Simulation summary

MgZr2Hg3 (P4/mmm) by r2SCAN meta-GGA -> D_calc 10.75 g/cm3, ΔE vs. competing phases -5 meV per atom, cohesive energy per atom 2.66 eV per atom, electronic DOS g(EF) 0.72 per eV per atom
Cr2Se3 (R-3c) by r2SCAN meta-GGA -> maximum local moment m_max 2.95 μ_B, magnetization 0.70 T, energy of the lowest non-ferromagnetic order relative to the ferromagnetic state 39 meV per magnetic atom [experiment: Cr2Se3 (R-3): ordered moment = 2.6 μB (for Cr, 6.5 K, quoted from the magnetic structure study of Adachi et al.)]